1. Ca4GdO(BO3)3 [Cm]: vdW-DF-cx incompressibility 104 GPa
2. cesium indium telluride (CsInTe2) [C2/c]: PBE+D3 (remark: it relaxed far from the starting structure) V/N 42.6 Å3/atom; vs lab value: volume = 42.56 Å³/atom (293 K, diffraction)
3. tetragonal thallium indium selenide [I4/mcm]: rVV10 elastic modulus C33 72.4 GPa, elastic modulus C44 11.6 GPa, elastic modulus C66 11.1 GPa; vs lab value: C33 = 83.54 GPa (single crystal, ultrasonic pulse-echo overlap), C44 = 11.88 GPa (single crystal, ultrasonic pulse-echo overlap), C66 = 11.24 GPa (single crystal, ultrasonic pulse-echo overlap)
4. rubidium chlorate [R3m]: B3LYP top Γ-point phonon frequency ν_max with the long-range dipole-dipole (LO-TO) correction 1012 cm-1
5. red bronze Mo3KO9: r²SCAN cohesive energy (Ec) 5.47 eV/atom
6. crocoite (lead(II) chromate): optB88-vdW V/N 14.8 Å3/atom; vs lab value: volume = 14.62 Å³/atom (diffraction)
7. potassium triborate [P2_1/c]: r²SCAN V/N 12.0 Å3/atom
8. K2Ce(PO4)2 [I41/amd]: PBE0 theoretical Eg 4.05 eV; vs lab value: K2Ce(PO4)2 (P21/c): band gap = 2.46 eV (optical absorption)
9. wurtzite cadmium(II) selenide, cell and ions relaxed in r2SCAN+rVV10: HSE06 theoretical Eg 1.58 eV; vs lab value: band gap = 1.7 eV (bulk)
10. scandium germanide (Sc5Ge3) [P6_3/mcm]: B3LYP lattice parameter a 7.971 Å, c 5.967 Å; vs lab value: a = 7.94, c = 5.88 Å (hexagonal)
11. Eu3Sb4S9 [Pnma]: B3LYP (remark: it relaxed far from the starting structure) V/N 27.2 Å3/atom; vs lab value: volume = 24.77 Å³/atom (diffraction)
12. barium strontium titanium oxide (Ba3Sr2Ti5O15) [C2/m]: RPBE V/N 13.0 Å3/atom
13. iridium(IV) selenide [Pnma]: vdW-DF-cx lattice parameter a 21.004 Å, cell length b 3.765 Å, c 5.954 Å; vs lab value: a = 20.94, b = 3.74, c = 5.93 Å (diffraction, on the paper's own axes)
14. L10 RhTi: r²SCAN longitudinal sound velocity 5.68 km s⁻¹, shear sound velocity 2.47 km s⁻¹, Debye temperature TD 339 K; vs lab value: RhTi (phase not stated): Debye temperature = 383 K (calorimetric)
15. perovskite Ni3MgC: vdW-DF3-opt2 longitudinal sound velocity 6.30 km s⁻¹, shear sound velocity 2.93 km s⁻¹, Debye temperature TD 429 K; vs lab value: Debye temperature = 280 K (polycrystal, calorimetric, relaxation calorimetry)
16. silicon diphosphate [Pa-3]: r²SCAN0 (remark: the highest of several) zone-center LO phonon frequency 1393 cm-1
17. silver molybdenum oxide (Ag6Mo10O33) [P-1]: HSE06 (remark: it relaxed far from the starting structure) theoretical direct band gap 3.56 eV
18. lanthanum copper manganese sulfide (La4Cu6MnS10) [P-1]: HSE06+D3 (remark: D3 may have made this false) lattice parameter a 6.518 Å, cell length b 7.235 Å, c 8.661 Å, angle between the b and c axes 83.65 °, lattice angle β 74.68 °, γ 89.93 °
19. lithium manganese(II) phosphate [Pnma]: PBE0 V/N 10.8 Å3/atom; vs lab value: volume = 10.81 Å³/atom (diffraction)
20. calciotantite (Ta4CaO11): PBEsol ΔEf -3.02 eV/atom
21. potassium trihydrogen selenite [Pbcn], cell and ions relaxed in r2SCAN+rVV10: HISS theoretical direct band gap 6.85 eV; vs lab value: optical gap = 4.88 eV (single crystal, 293 K, optical absorption edge)
22. B1 lead monotelluride: optB86b-vdW longitudinal sound velocity 3.08 km s⁻¹, shear sound velocity 1.79 km s⁻¹, Debye temperature TD 171 K; vs lab value: longitudinal speed of sound = 2910 m/s (rock-salt, ultrasonic), transverse speed of sound = 1600 m/s, or 1.6 km/s (NaCl type), Debye temperature = 125 K (cubic, single crystal)
23. L21 AlMnCu2: PBE V/N 13.1 Å3/atom; vs lab value: volume = 13.17 Å³/atom (diffraction)
24. zincblende indium monoarsenide [F-43m]: r²SCANh (remark: without LO-TO splitting) ω_max(Γ) 214 cm-1; vs lab value: highest zone-centre phonon = 218.7 cm⁻¹ (zinc blende, 300 K, micro-Raman backscattering)